With r²SCAN+D4, we obtain for HgSe (C2/c) a heat of formation of -0.22 eV per atom. In experiments on HgSe (sphalerite, F-43m), the formation enthalpy is -59.413 kJ/mol, or -0.30789 eV/atom (298 K).

With hybrid DFT (HSE06), we obtain for BaAl2Se2S2 (F222) a heat of formation of -1.57 eV per atom.

With DFT (r2SCAN), we obtain for KBC3N3 (P-31m) a heat of formation of -0.14 eV per atom.

With DFT (r2SCAN), we obtain for Na3Ag(PO4)2 (C2/m) a heat of formation of -1.97 eV per atom.

With r²SCAN+U, we obtain for Li2Co2GeO5 (Cc) a heat of formation of -1.80 eV per atom.

With DFT (r2SCAN), we obtain for Li2Ni4Al3Sn (R3m) a heat of formation of -0.47 eV per atom.

With r²SCAN+rVV10, we obtain for LiLaCu2O5 (P-1) a heat of formation of -1.70 eV per atom.

With r²SCAN+U, we obtain for LiNiFeO3 (Pm) a heat of formation of -1.68 eV per atom.

With DFT (PBE), we obtain for ErIr3Si2 (Imma) a heat of formation of -0.94 eV per atom.

With r²SCAN+U, we obtain for manganic fluoride (C2221) a heat of formation of -2.75 eV per atom. In the lab, MnF3 (C2/c) shows a formation enthalpy of -261 kcal/mol (298.15 K).

With r²SCAN+rVV10, we obtain for potassium calcium trichloride (R-3) a heat of formation of -2.60 eV per atom. Experiment gives KCaCl3 (orthorhombic, Pnma) a formation enthalpy of -1244.3 kJ/mol, or -2.5793 eV/atom (298 K).

With r²SCAN+U, we obtain for RuVO2F6 (P1) a heat of formation of -2.20 eV per atom.

Calculations on MgSn2O5 (Cm) with r²SCAN+rVV10 yield a heat of formation of -2.05 eV per atom.

Calculations on IrF3 (R-3c) with r²SCAN+rVV10 yield a heat of formation of -1.56 eV per atom. In experiments on IrF3 (R-3c), the formation enthalpy is -1013 kJ/mol for Ir2F6, or -1.312 eV/atom (0 K).

Calculations on LiFeSnO4 (Cmc21) with r²SCAN+U yield a heat of formation of -1.94 eV per atom.

With DFT (r2SCAN), we obtain for HfTaN3 (Pnma) a heat of formation of -1.50 eV per atom.